DFT results

W2B [I4/mcm, no. 140]
functional: PBEsol
volume: 12.1 Å³ per atom
measured: volume 12.26 Å³/atom (diffraction)

InGa3As4 [P3m1]
functional: PET-MAD-S 1.6 (machine-learned potential)
ΔHf: -0.39 eV/atom

Ac4N2TeSeI2 [Cm]
functional: r2SCAN+D3(BJ)
volume: 32.9 Å³ per atom

SrMgS2O8 [R-3, no. 148]
functional: PBEsol
CBM effective mass: 0.48 mₑ